Ba2YGaS5 in Cmc2_1, (010)-plane biaxial strain: -1.5%
functional: PBEsol
a: 3.943 Å
b: 18.26 Å
lattice constant c: 12.57 Å
calculated density: 4.356 g/cc
mean distance to the closest neighbouring atom: 2.575 Å
shortest S–neighbor distance in the first coordination shell: 2.224 Å

ordered Sn0.5Ge0.5Bi2Te4 in C2/m
functional: rev-vdW-DF2
a: 27.85 Å
b: 4.403 Å
lattice constant c: 7.641 Å
calculated density: 7.291 g/cc
mean distance to the closest neighbouring atom: 3.070 Å
conventional unit cell angle β: 95.34 °

Sr2VFeO5 in Fmm2
functional: PBE+U
a: 7.962 Å
b: 8.114 Å
lattice constant c: 15.83 Å

BiSb3Se2Te4 in R3m, (0001)-plane biaxial strain: +1%
functional: PBE+D3(BJ)
a: 4.260 Å
lattice constant c: 58.00 Å
calculated density: 6.791 g/cc
mean distance to the closest neighbouring atom: 2.994 Å
shortest Bi–neighbor distance in the first coordination shell: 3.042 Å
maximum first-shell bond length around bismuth: 3.093 Å

AgCuAl6 in P4/mmm, -0.8% biaxial strain in the (001) plane
functional: LDA
a: 5.519 Å
lattice constant c: 3.969 Å
calculated density: 4.578 g/cc
mean distance to the closest neighbouring atom: 2.719 Å
shortest Cu–neighbor distance in the first coordination shell: 2.745 Å
maximum first-shell bond length around copper: 2.759 Å

Ba2RuSnO6 in P4/mmm
functional: PBEsol
a: 4.012 Å
lattice constant c: 8.235 Å
calculated density: 7.398 g/cc
mean distance to the closest neighbouring atom: 2.174 Å
shortest Sn–neighbor distance in the first coordination shell: 2.006 Å
maximum first-shell bond length around tin: 2.095 Å

Co3NiSi8 in Cmmm, +1% uniaxial strain parallel to [010]
functional: PBEsol
a: 7.490 Å
b: 10.76 Å
lattice constant c: 3.749 Å
calculated density: 5.058 g/cc
mean distance to the closest neighbouring atom: 2.296 Å
shortest Co–neighbor distance in the first coordination shell: 2.288 Å

LiPdGa2 in Fm-3m, 5 GPa
functional: r2SCAN
a: 6.017 Å
calculated density: 7.710 g/cc
mean distance to the closest neighbouring atom: 2.605 Å
lab value: LiPdGa2 (Fm-3m) at ambient pressure: a = 6.055 Å (diffraction)

Ca2OTe in R-3m
functional: PBE
a: 3.918 Å
lattice constant c: 20.15 Å
calculated density: 4.160 g/cc
mean distance to the closest neighbouring atom: 2.722 Å

YSc2InN4 in R-3m, -3.6% uniaxial strain parallel to [0001]
functional: PBEsol
a: 3.306 Å
lattice constant c: 30.57 Å
calculated density: 6.020 g/cc
mean distance to the closest neighbouring atom: 2.271 Å
shortest Y–neighbor distance in the first coordination shell: 2.357 Å
maximum first-shell bond length around yttrium: 2.357 Å

Mg2TiGeO6 in R3, (0001)-plane biaxial strain: +0.5%
functional: PBE
a: 5.088 Å
lattice constant c: 13.88 Å
calculated density: 4.245 g/cc
mean distance to the closest neighbouring atom: 1.923 Å
shortest Mg–neighbor distance in the first coordination shell: 2.060 Å
maximum first-shell bond length around magnesium: 2.201 Å

Zr2CN in R-3m, +1% biaxial strain in the (0001) plane
functional: PBE
a: 3.324 Å
lattice constant c: 16.05 Å
calculated density: 6.762 g/cc
mean distance to the closest neighbouring atom: 2.336 Å
shortest Zr–neighbor distance in the first coordination shell: 2.332 Å
maximum first-shell bond length around zirconium: 2.347 Å